DFT results

compound  space group  system  functional  remark  mean atomic volume [Å³/atom]  observed
GaSH  P-6m2  -  PET-OMat-S (machine-learned potential)  -  12  -
Mg2Bi2S4BrCl  Cm  -  MACE-MPA-0 (machine-learned potential)  -  24  -
NiCuTe  F-43m  (001)-plane biaxial strain: -3%  HSE06  -  16  -
WNi2  Immm  (001)-plane biaxial strain: +2%  HSE06  -  12  -
MoPt2Au2  P-3m1  +1% axial strain in the [1-100] direction  MACE-MPA-0 (machine-learned potential)  -  17  -
Hg2Al  P21/m  -  PBEsol  -  21  -
ZnAl2ZrN4  Pm  -  r2SCANh  -  12  -
LaTaPO  P4/nmm  -  HSE03+SOC  -  19  -
MgAgSe2O6  C2/m  -1.2% axial strain in the [100] direction  HSE12  -  15  -
antiperovskite Sr3PbO  Pm-3m  (110)-plane biaxial strain: +2%  PBEsol  -  28  unstrained Sr3PbO (Pm-3m): volume 27.32 Å³/atom (diffraction)
tetraarsenic triselenide  R-3m  1.5 GPa  HSE06+D3(BJ)  -  21  -
AgLu2AsSe2  I-4m2  -  r²SCAN  -  30  -
Si5C  P3m1  -  HSE06  -  17  -
Cr3Si-type V3Ge  -  -1% axial strain in the [001] direction  HSE06  -  13  unstrained V3Ge (Pm-3n): volume 13.55 Å³/atom (diffraction)
Ag2CdSiSe4  I-42m  -  PBEsol  -  25  -
LuCo2Ge2  Fmmm  -  r²SCAN  -  15  -
CaOs2As2  I4/mmm  -  PET-OMat-S (machine-learned potential)  -  19  -
SrLa2O4  Cmcm  -  PET-OMAD-S+D3(BJ) (machine-learned potential)  -  17  -
BaSrMg4Cu4  Cmmm  -  PBEsol  -  22  -
BaSrCrTaO6  F-43m  6 GPa  r²SCAN  not the ground state  12  -
Ba3Hf2O7  I4/mmm  (100)-plane biaxial strain: +0.75%  PBEsol  -  16  -
Sr4MgTe5  I4/mmm  -  PBEsol  -  34  -
VNiIrPt  Pmmm  -  AM05  -  13  -
SnPbC3Si3  Pm  -  SOGGA  -  15  -